Calculated properties

compound & space group & system & functional & remark & result & experiment \\
\hline
lithium orthovanadate (Li$_{3}$VO$_{4}$) & P2/c, no. 13 & -3% uniaxial strain along [010], other dimensions held & hybrid DFT (HSE06) & - & calculated band gap 3.8 eV & unstrained Li3VO4 (Pmn21): optical gap = 3.87 eV (single crystal, UV-visible transmission edge) \\
CS2 & P42/mnm & +2.25% biaxial strain in the (001) plane, other dimensions held & rVV10 & doubtful & harmonic average of the effective mass of holes over crystal directions 1.201 m_0 & - \\
ordered SnS$_{0.2}$Se$_{0.8}$ & C2/m, no. 12 & - & SevenNet-0 (machine-learned potential) & - & wavenumber of the lowest-lying optical phonon at the Brillouin zone centre (negative if imaginary) -63.40 cm-1 & - \\
ordered In$_{0.6}$Al$_{0.4}$Sb$_{0.4}$As$_{0.6}$ & Imm2, no. 44 & +2% biaxial strain in the (010) plane & PET-OMat-S (machine-learned potential) & - & E$_{strained}$ − E$_{unstrained}$ 6.643 meV/atom; ⟨σ$_{∥}$⟩ (tension positive) 1.797 GPa & - \\